DFT results

calcium zirconium tin sulfide Ca2ZrSnS6 (P2_1/c, monoclinic), (0 1 0) surface plane, 10.5-Å-thick slab by PBEsol → EA 5.2 eV
yttrium aluminum telluride Y6AlTe2 (P-62m, hexagonal), (10-10) surface plane, 14.2-Å-thick slab by LDA → electron work function 3.3 eV
Cd2MgS2Te (P3m1, trigonal), (11-20) surface plane, 6.4-Å-thick slab by HSE06 → theoretical direct band gap 2.595 eV
CoTeBr (Cm, monoclinic) by HSE06 → theoretical width of the largest electronic gap close to E_F 1.531 eV, theoretical occupied-unoccupied gap 1.531 eV
lithium strontium ruthenium oxide LiSr2RuO6 (P2_1/c, monoclinic) by PBEsol+DMFT → largest local d moment surviving at long times in the paramagnet 0.462 Bohr magnetons, largest instantaneous d-shell magnetic moment 1.747 Bohr magnetons
intermetallic MgTi2Rh3 (P4/mmm, tetragonal), neutral Mg vacancy, cell size N_atoms = 24 by r2SCAN → mean outward NN displacement Δr around the defect -0.016 angstrom, maximum displacement of a host atom from its unrelaxed position 0.083 angstrom
Ga2MnS2Se2 (C2, monoclinic), Pb-on-Ga substitution (site 1 of 2), 1 of 10 replaced by PBEsol → net spin magnetization integrated over the cell 24 Bohr magnetons, maximum atom-resolved spin moment 4.127 Bohr magnetons
CsPbI3 (Cmcm) by TPSS (remark: doubtful: it includes the strain energy of another functional's geometry) → formation energy per atom -1.1 eV per atom [lab value: CsPbI3 (Pnma): formation enthalpy -538.9 kJ/mol (solution calorimetry in DMSO)]